AM05 predicts that ZnFe₆Ge (P4/mmm, No. 123) (+1.6% (001) biaxial strain, out-of-plane dimension fixed) has a density of states within about 0.2 eV of the Fermi level of 0.498 states/eV per atom, a spin polarisation near the Fermi level of -49.29 % and a largest spin moment on one atom of 2.473 μB.
r2SCAN gives CoZr₅ (P4/mmm, No. 123) (sheared by +4.5% between the [100] and [001] axes) a lowest optical phonon at the zone centre (negative if imaginary) of 58.70 cm⁻¹.
SevenNet-l3i5 (machine-learned potential) predicts that GaAl₃In₃SbAs₆ (Cm, No. 8) has a volume of 26.9 Å³ per atom.
When AlN (P63mc) at ambient pressure is measured, the volume is 10.43 Å³/atom (diffraction). PET-OMat-S (machine-learned potential) predicts that AlN (F-43m) (at 4 GPa) has a volume of 10.5 Å³ per atom.
HSE06 predicts that Zn₂NiRu (P4/mmm, No. 123) has a formation energy of -0.05 eV per atom.
In experiments on In2SrO4 (Pnma), the optical gap is 3.8 eV (from a Tauc plot, at an unstated temperature, by diffuse reflectance, on a powder). HSE06 gives calcium ferrite-type In₂SrO₄ (-3% (010) biaxial strain, out-of-plane dimension fixed) a theoretical smallest direct gap of 3.865 eV.
HLE16 predicts that CdAg₂GeS₃Se (Cm, No. 8) (remark: doubtful) has a hole mass (harmonic mean over directions) of 1.491 m_e.
OFR2 gives Zn₃BeTe₄ (I4̄2m, No. 121) (under biaxial strain of -1% in the (001) plane) an energy relative to the unstrained cell of 1.938 meV/atom and a mean in-plane stress, positive in tension of -0.799 GPa.
HSE06 predicts that ordered Cd₀.₇₅Mg₀.₂₅Se (R3m, No. 160) (remark: without LO-TO splitting) has a highest zone-center phonon of 297 cm⁻¹.
Experimentally, unstrained TiB2 (P6/mmm) has a band gap of 0 eV (a metal, no gap). r2SCAN predicts that AlB2-type TiB₂ (+2.4% (101̄0) biaxial strain, out-of-plane dimension fixed) has a theoretical band gap of 0.00 eV.
PBEsol predicts that Al₅InPAs₅ (Pmm2, No. 25) (at a pressure of 4 GPa) has a volume of 22.2 Å³ per atom.
PBEsol predicts that PtMgSi (P4/nmm, No. 129) has a lowest optical phonon at the zone centre (negative if imaginary) of 38.01 cm⁻¹.